DFT results

| Formula | Space group | Case | Method | Remark | Volume per atom [Å³/atom] | experimental value |
|---|---|---|---|---|---|---|
| In | Cmce | - | r²SCAN+rVV10 | - | 28 | In (I4/mmm): volume 25.49 Å³/atom (diffraction) |
| half-Heusler LuPtSb | F-43m | - | DFT-PBE | - | 23 | - |
| TiNbC2 | R-3m | - | DFT-r2SCAN | - | 11 | - |
| AlB3N4 | P-6m2 | at p = 4 GPa | GFN1-xTB (tight binding) | - | 10 | - |
| ZnGa2S4 | P-42m | - | DFT-PBE | - | 22 | - |
| TiNi2Al | Fm-3m | - | DFT-PBEsol | - | 12 | - |
| Pb2ZrSnO6 | P4/mmm | at p = 8 GPa | PET-OMAD-S (machine-learned potential) | - | 13 | - |
| Li2BaSi4 | Ima2 | - | PET-OMat-S (machine-learned potential) | - | 24 | - |
| MoWO5 | Amm2 | - | DFT-r2SCAN | - | 13 | - |
| SnSi4CGe4 | R3m | - | GFN1-xTB (tight binding) | - | 21 | - |
| RbAlO2 | Fd-3m | (001)-plane biaxial strain: +1.6% | PET-OMAD-S (machine-learned potential) | - | 16 | unstrained RbAlO2 (Fd-3m): volume 15.47 Å³/atom (diffraction) |
| M'-type YTaO4 | - | at p = 10 GPa | SevenNet-0+D3(BJ) (machine-learned potential) | - | 12 | YTaO4 (P2/c) at ambient pressure: volume 12.25 Å³/atom (diffraction) |
| CuPt-ordered GaAlAs2 | - | - | SevenNet-0 (machine-learned potential) | - | 24 | - |
| MgPbB4C4 | P2/m | - | DFT-PBE | - | 11 | - |
| PbSi3C2Ge2 | P3m1 | at p = 2 GPa | GFN1-xTB (tight binding) | - | 17 | - |
| BiScO3 | R3c | - | DFT-PBEsol | - | 13 | BiScO3 (C2): volume 13.73 Å³/atom (diffraction) |
| mixed-valence perovskite CsAuBr3 | - | - | DFT (LDA) | - | 30 | - |
| low cristobalite (SiO2) | - | [100] axis strained uniaxially by -1.2% | BKS (force field) | - | 13 | unstrained SiO2 (P41212): volume 14.11 Å³/atom (10 K, diffraction) |
| CdSiN2 | R3m | at p = 8 GPa | DFT-PBE | - | 12 | - |
| Zr4C3N | R-3m | - | SevenNet-l3i5 (machine-learned potential) | - | 13 | - |
| Pb2ZrTiO6 | P4mm | [110] axis strained uniaxially by -3% | PET-OMAD-S+D3(BJ) (machine-learned potential) | doubtful: it relaxed to a cell whose proportions differ from the given one's by over 8% | 13 | - |
| BaSi2 | P6/mmm | - | SevenNet-0 (machine-learned potential) | - | 26 | volume 26.87 Å³/atom (diffraction) |
| KNbO3 | Pm-3m | +1% biaxial strain in the (001) plane | DFT-PBE | - | 13 | unstrained KNbO3 (P4mm): volume 12.98 Å³/atom (diffraction) |
| Ga2AlSb3 | Imm2 | (001)-plane biaxial strain: +3.6% | DFT-PBE | - | 31 | - |
| Y2Pt2AsSb | R3m | - | DFT-PBE | - | 23 | - |
| PbSi5C3Ge3 | Pm | - | DFT-PBEsol | - | 16 | - |
| MgSnSb2 | R3m | - | SevenNet-0 (machine-learned potential) | - | 36 | - |
| SnPbZrTiO6 | Imm2 | - | DFT-PBEsol | - | 13 | - |
| Sc2AgCuCl8 | P-4 | +3% biaxial strain in the (110) plane | DFT-PBEsol | - | 28 | - |
| Zn3SeTe2 | Imm2 | - | Stillinger-Weber (force field) | - | 26 | - |
| pseudobrookite MgTi2O5 | - | at p = 9 GPa | GFN1-xTB (tight binding) | - | 9 | MgTi2O5 (Cmcm) at ambient pressure: volume 11.37 Å³/atom (diffraction) |
| TiTaRu2 | P4/mmm | - | DFT-PBEsol | - | 15 | - |